When C6N12O16 (P21/c) is measured, a = 9.667, b = 9.63, c = 9.056 Å (single crystal, 298 K, single-crystal X-ray diffraction, on the paper's own axes). According to HSE06+D3, C6N12O16 in P2_1/c (external pressure of 2 GPa) has a unit-cell edge length a of 9.298 Å, a lattice parameter b of 9.196 Å, a cell length c of 8.754 Å, a D_calc of 2.243 g/cm3, a nearest-neighbor distance averaged over all atoms of 1.247 Å and a shortest bond length from N to its first coordination sphere of 1.200 Å.
At the PET-OMAD-S (machine-learned potential) level, Ag3TlHfS4 in P-43m shows a ΔEf of -0.57 eV per atom.
According to PET-MAD-S 1.6 (machine-learned potential), SnMgS2 in I-42d has a lowest zone-centre optic mode frequency (negative when imaginary) of -69.51 cm⁻¹.
According to PET-OMAD-S (machine-learned potential), rock-salt ScN in Fm-3m (+0.75% biaxial strain in the (110) plane) has a strain energy per atom of 1.725 meV atom⁻¹ and an average in-plane stress (tensile positive) of 3.353 GPa.
At the PET-OMat-S (machine-learned potential) level, Rh10SnGe5 in Pm (-3% (001) biaxial strain) shows a volume of 14.6 Å3/atom.
At the DD-PBE0 level, beta-boric oxide shows a calculated direct gap Eg,dir of 12.70 eV.
At the r2SCAN+D3(BJ) level, 1T-NbS2 in P-3m1 (at 2 GPa) shows a ΔV/V0 of -4.107 %.
At the r2SCAN meta-GGA level, Li3UO4 in P2/c (remark: doubtful) shows an average electron effective mass of 6.34 m0.